DFT results

Q: What does HSE06@PBE give for a sheet of SnSiS2Se2?
A: The calculated E_gap is 0.9 eV.

Q: What does PW91 give for SnSi7Ge8 (P-4m2)?
A: The effective mass of electrons is 0.31 m_0.

Q: What does DFT (LDA) give for Cd6S5Se (P3m1)?
A: The effective mass of electrons is 0.08 m_0.

Q: What does SevenNet-l3i5 (machine-learned potential) give for Mg2Na2CSe (Pmm2)?
A: The V/N is 22 Å³ per atom.

Q: What does MACE-MPA-0 (machine-learned potential) give for GaInMn6C2 (P4/mmm) (remark: without LO-TO splitting)?
A: The maximum zone-center phonon frequency (no LO-TO splitting) is 582 1/cm.

Task: estimate the DFT-PBEsol result for Mg3Zn5S7Se (P3m1) (-1% biaxial strain in the (11-20) plane).
Answer: E(ε) − E(0) 1.544 meV/atom and mean in-plane stress (negative in compression) -1.087 GPa

Q: What does MACE-MPA-0+D3(BJ) (machine-learned potential) give for defect chalcopyrite Al2HgTe4?
A: The V/N is 32 Å³ per atom.

Task: estimate the DFT (LDA) result for Ru4NbMoTi2 (Pmmm).
Answer: mean density of states in a window of roughly ±0.2 eV centred on EF 0.899 states/eV per atom

Task: estimate the HSE06@PBE result for ferroelectric TaLiO3 (R3c).
Answer: calculated E_gap 5.6 eV
When it is measured, the band gap is 4.8 eV (powder, UV-vis diffuse reflectance).

Task: estimate the optB88-vdW result for 3R-GaSe.
Answer: calculated E_gap 0.5 eV
Experimentally, GaSe (R3m) has a band gap of 2.0 eV.

Task: estimate the DFT (LDA) result for 4H-SiC.
Answer: calculated E_gap 2.2 eV
Experimentally, it has a band gap of 3.26 eV (4H, 300 K).

Task: estimate the hybrid DFT (HSE06) result for MgGeN2 (P3m1) ([1-100], [0001] shear strain component = +6.75%).
Answer: calculated Eg (direct) 1.416 eV
In the lab, MgGeN2 (Pna21) shows a band gap of 4.28 eV (film, optical transmittance).